crystal  space group  system  functional  calculated bandgap [eV]  lab value
zincblende BeTe  -  applied [110]–[001] shear of +2.25%  DD-RSH-CAM  2.8  unstrained BeTe (zinc blende, F-43m): band gap 2.8 eV (300 K, indirect, optical reflection)
orthorhombic YTiNO₂  I2₁2₁2₁, No. 24  -  PBEsol+U  1.7  -
Y2GeS  R-3m  -  SOGGA  0.0  -
YHfAu2Ge2  P-3m1  -  WC  0.0  -
monoclinic ordered Hf₀.₅Ti₀.₅Te₂  P2/m, No. 10  P = 6 GPa  HSE06+D3(BJ)  0.0  -
rhombohedral ordered Si₀.₅Ge₀.₁₂₅Sn₀.₃₇₅  R3m, No. 160  -  HSE06 hybrid DFT  0.0  -
tetragonal SrNbNO₂  P4mm, No. 99  -  HSEsol  2.9  SrNbNO2 (alloy, I4/mcm): band gap 1.9 eV (optical absorption edge)
orthorhombic Ba₄P₂O  Cmce, No. 64  (001) in-plane biaxial strain of +1%  B1WC  1.7  -